Formula  Symmetry  System  Functional  Remark  Result  expt.
Au2In2SnSb  Pmm2  Zn substituting for In (site 1 of 4), 1 in 8  LAK  doubtful: it includes the strain energy of another functional's geometry  substitution energy 0.07 eV  -
Ge1 O4 Si1  Cmmm  -  rSCAN  -  calculated band gap 3.39 eV  -
Hf1 O4 V1  Pc  (010)-oriented surface, 14.8 Å thin film  PW91  doubtful: it includes the strain energy of another functional's geometry  surface energy 1.30 J/m2  -
rhombohedral GeSe  -  2D sheet, N = 2 layers  rev-vdW-DF2  -  cleavage energy 0.71 J/m2  -
As2 Ga3 P1  Imm2  (100)-oriented surface, 7.9 Å thin film  r2SCAN  -  calculated band gap 1.37 eV  -
monoclinic KO3Cl  -  (010)-oriented surface, 11.2 Å thin film  PBE0@PBE  -  calculated band gap 7.63 eV  bulk KO3Cl (P21/m): band gap = 8.0 eV (reflection and photoemission yield spectra)
Al4 As1 In4 N7  P3m1  -  PBEsol  -  volume 14.2 Å³/atom  -
Al2 C2 Ti3 Y3  Cmm2  Zn(Al) (12-fold site), 1 in every 6 substituted  PET-OMat-S (machine-learned potential)  -  substitution energy 0.50 eV  -